{"compound": "TiC", "space_group": "P63mc", "method": "r2SCAN", "frequency of the lowest Γ-point optical mode (negative values denote imaginary frequencies) [cm⁻¹]": -51.97}
{"compound": "AsBaNi2P", "space_group": "I4mm", "system": "+1% (001) biaxial strain, out-of-plane dimension fixed", "method": "PET-MAD-S 1.6 (machine-learned potential)", "strain energy [meV atom⁻¹]": 2.025, "avg. in-plane stress (+ = tension) [GPa]": 1.653}
{"compound": "rutile-type calcium bromide", "system": "uniaxial strain ε = -1% along [110]", "method": "PBEsol", "static dielectric constant ε_0": 7.6}
{"compound": "Mg2CdPb", "space_group": "Pmm2", "method": "RPBE", "remark": "doubtful: the k-mesh, or the interpolation on it, may be too coarse", "N(E) within ~0.2 eV of E_F [states/eV per atom]": 0.354, "⟨v_F⟩ [10⁵ m/s]": 9.632}
{"compound": "h-boron nitride", "system": "+1.5% strain along the [1-100] axis, no transverse cell relaxation", "method": "rVV10", "mean nearest-neighbour (NN) spacing [Å]": 1.462, "shortest B–neighbor distance in the first coordination shell [Å]": 1.462, "longest B–X distance (X = first-shell neighbor) [Å]": 1.473}
{"compound": "ordered Hf0.5Zr0.5SiO4", "space_group": "C222", "method": "CHGNet 0.3.0 (machine-learned potential)", "atomic volume [Å³ per atom]": 11.6}
{"compound": "ordered BeHf0.25Ti0.75Si", "space_group": "P2/m", "method": "PBEsol", "shortest Si–neighbor distance in the first coordination shell [Å]": 2.096, "longest Si–X distance (X = first-shell neighbor) [Å]": 2.137}
{"compound": "ordered Si0.5Ge0.5", "space_group": "P63mc", "system": "-4.5% (0001) biaxial strain, out-of-plane dimension fixed", "method": "PBEsol", "remark": "doubtful: differences from other cells or methods may come from unequal k-meshes, smearings or other settings; without LO-TO splitting", "ω_max(Γ) [cm⁻¹]": 534, "experiment": "Si0.5Ge0.5 (diamond-type random alloy, Fd-3m): highest zone-centre phonon = 490 cm⁻¹ (film, 300 K, Raman scattering)"}
{"compound": "CaTa2O6", "space_group": "P42/mnm", "system": "+2.4% biaxial strain in the (100) plane", "method": "CHGNet 0.3.0 (machine-learned potential)", "atomic volume [Å³ per atom]": 13.1, "experiment": "unstrained CaTa2O6 (Pnma): volume = 12.41 Å³/atom (diffraction)"}
{"compound": "AsCd2Cl", "space_group": "P3m1", "system": "under 6 GPa pressure", "method": "PBEsol", "remark": "without LO-TO splitting", "ω_max(Γ) [cm⁻¹]": 236}
{"compound": "Br4Cu3F2", "space_group": "I4/mmm", "method": "PET-MAD-S 1.6 (machine-learned potential)", "ΔE_f [eV per atom]": -0.85}
{"compound": "RuCo2PdSi8", "space_group": "Pmmm", "method": "optB86b-vdW", "remark": "doubtful: it includes the strain energy of another functional's geometry", "ΔE_f [eV per atom]": -0.35}
{"compound": "O2PbSeTi", "space_group": "P4/mmm", "system": "keeping the PbTiO2S lattice", "method": "PBE", "bulk elastic modulus [GPa]": 141}
{"compound": "F6InLiTl2", "space_group": "Fm-3m", "system": "uniaxial strain ε = -1% along [001]", "method": "PBE", "strain energy [meV atom⁻¹]": 0.035, "longitudinal stress in uniaxial tension (+) or compression (−) [GPa]": -0.119}
{"compound": "O3RuTi", "space_group": "R3c", "method": "PBE", "atomic volume [Å³ per atom]": 10.4}
{"compound": "cubic perovskite rubidium cadmium trifluoride", "method": "HSEsol", "theoretical band-gap energy [eV]": 5.05}